DFT results

monoclinic TaCrP8 (space group #5), -2% (001) biaxial strain by PET-OMat-S (machine-learned potential) → average volume per atom 15.6 Å³/atom
Mn2TiV2O8 (space group P21/c) by PBE+U → average volume per atom 12.1 Å³/atom
rhombohedral Ga7P4As3 (space group #160) by PBE → average volume per atom 22.1 Å³/atom
8H-SiC (space group P63mc), +1% biaxial strain in the (0001) plane by PBEsol → average volume per atom 10.5 Å³/atom [measured: unstrained SiC (8-layer polytype, P63mc): volume = 10.34 Å³/atom (diffraction)]
rhombohedral Ti2CN (space group #166) by PBE → average volume per atom 9.9 Å³/atom
tetragonal NaLiH2 (space group #123) by PET-OMAD-S+D3(BJ) (machine-learned potential) → average volume per atom 10.2 Å³/atom
monoclinic B4P2AsSb (space group #8) by PBE → average volume per atom 13.9 Å³/atom
chalcopyrite MgSnAs2 by PBEsol → average volume per atom 27.5 Å³/atom
trigonal NiAl2 (space group #164), uniaxial strain ∥ [0001]: -1.6% by PBEsol → average volume per atom 13.4 Å³/atom
cubic Ta3Hg (space group #221) by PBEsol → average volume per atom 17.9 Å³/atom
Cs2Al2SO3 (space group R-3m) by MACE-MPA-0 (machine-learned potential) → average volume per atom 20.9 Å³/atom
orthorhombic SnGe3Te4 (space group #65) by PET-OMAD-S (machine-learned potential) → average volume per atom 26.9 Å³/atom
tetragonal Cu2HgI4 by r2SCAN → average volume per atom 33.4 Å³/atom [measured: volume = 32.45 Å³/atom (diffraction)]
Ta2W2Ge3Si5 (space group Pm), +2.4% uniaxial strain along [001] by r2SCAN → average volume per atom 14.8 Å³/atom
monoclinic RuNi3Si4 (space group #6) by PET-OMat-S (machine-learned potential) → average volume per atom 12.5 Å³/atom
hexagonal BaHgBi (space group #194), at a pressure of 1 GPa by PBEsol → average volume per atom 32.8 Å³/atom
tetragonal ZrSnTe (space group #129) by LDA → average volume per atom 23.2 Å³/atom
tetragonal InGa2Sb3 (space group #119) by PBEsol → average volume per atom 30.6 Å³/atom
cubic Ga3AlN4 (space group #215), uniaxial strain ∥ [111]: -0.5% by PET-OMAD-S (machine-learned potential) → average volume per atom 11.1 Å³/atom
orthorhombic AuBiH4 (space group #65), at a pressure of 3 GPa by rev-vdW-DF2 → average volume per atom 12.3 Å³/atom
orthorhombic Na4Fe3ZnAs4 (space group #25) by PBE → average volume per atom 19.0 Å³/atom
tetragonal TiSi2C3 (space group #119), +2% (001) biaxial strain by LDA → average volume per atom 11.2 Å³/atom
cubic TaRu3 (space group #221) by PET-OMAD-S (machine-learned potential) → average volume per atom 14.3 Å³/atom
orthorhombic Ga2AlN3 (space group #36) by PBEsol → average volume per atom 11.1 Å³/atom